Simulation summary

Ir3Te2I5 (P-1); r2SCAN+rVV10; volume: 30.2 Å³ per atom
magnesium iodide (I-42d); r2SCAN+rVV10; volume: 40.1 Å³ per atom [experimental value: MgI2 (P-3m1): volume = 34.18 Å³/atom (150 K, diffraction)]
intermetallic U2Ag9Al8 (R-3m); DFT-PBE; volume: 18.5 Å³ per atom
In2Ti3TeO12 (Cmm2); DFT-r2SCAN; volume: 11.4 Å³ per atom
Ni3PbBiS2 (R-3m); DFT-r2SCAN; volume: 17.7 Å³ per atom
Pt2BiSb (platinum bismuth antimonide) (P-6m2); DFT-r2SCAN; volume: 22.0 Å³ per atom
intermetallic TbRhIn5 (P4/mmm); DFT-PBE; volume: 23.5 Å³ per atom [experimental value: volume = 22.48 Å³/atom (293 K, diffraction)]
intermetallic Li7Pd (P-6m2); DFT-r2SCAN; volume: 16.9 Å³ per atom
barium titanium germanate (P4bm); DFT-r2SCAN; volume: 15.8 Å³ per atom [experimental value: Ba2TiGe2O8 (Cmm2): volume = 15.61 Å³/atom (diffraction)]
beta-copper(I) selenide; DFT-HSE06; volume: 16.5 Å³ per atom [experimental value: Cu2Se (F-43m): volume = 16.60 Å³/atom (diffraction)]
BrF2 (P1); r2SCAN+rVV10; volume: 17.6 Å³ per atom
CuSiAsSe (Pmn21); DFT-r2SCAN; volume: 20.6 Å³ per atom
K3NiCl5 (potassium nickel chloride) (P63/mcm); r2SCAN+U; volume: 25.1 Å³ per atom
Ca2FeO3Br (I4mm); r2SCAN+rVV10; volume: 16.0 Å³ per atom
V2ClF5 (C2/m); r2SCAN+rVV10; volume: 15.0 Å³ per atom
LiScNi6C2 (Fm-3m); DFT-PBE; volume: 11.1 Å³ per atom
NaGaTe2 (sodium gallium telluride) (C2/c); DFT-r2SCAN; volume: 30.6 Å³ per atom
Mo3O3Cl11 (Cm); r2SCAN+U+rVV10; volume: 24.6 Å³ per atom
Tl2MnPdCl6 (thallium manganese palladium chloride) (P4/mbm); r2SCAN+U; volume: 24.6 Å³ per atom
LiCrGeO4 (P4122); r2SCAN+U; volume: 9.9 Å³ per atom
Tl2MgSiTe4 (I-42m); HSEsol; volume: 30.4 Å³ per atom
Hf2GeO6 (P-1); DFT-r2SCAN; volume: 11.0 Å³ per atom
V2O5 (Fdd2); r2SCAN+rVV10; volume: 16.0 Å³ per atom [experimental value: V2O5 (Pmmn): volume = 12.80 Å³/atom (292 K, diffraction)]
Mn2Sc7S10 (manganese scandium sulfide) (C2/m); r2SCAN+rVV10; volume: 18.2 Å³ per atom
cobalt phosphoselenide (P213); DFT-r2SCAN; volume: 14.5 Å³ per atom
intermetallic CsAg (Fm-3m); DFT-PBE; volume: 58.1 Å³ per atom
intermetallic Pt3In7 (Im-3m); DFT-PBE; volume: 22.2 Å³ per atom [experimental value: volume = 20.95 Å³/atom (293 K, diffraction)]
CsVN2 (Fd-3m); r2SCAN+rVV10; volume: 17.8 Å³ per atom
MgV8O9 (magnesium vanadium oxide) (C2/m); DFT-r2SCAN; volume: 9.8 Å³ per atom
ZnCo(SeO3)2 (C2); DFT-r2SCAN; volume: 16.3 Å³ per atom
CeFe4Sb12 (cerium iron antimonide) (Im-3); DFT-r2SCAN; volume: 22.4 Å³ per atom
CuAl3As2Se2 (P-4m2); DFT-r2SCAN; volume: 22.2 Å³ per atom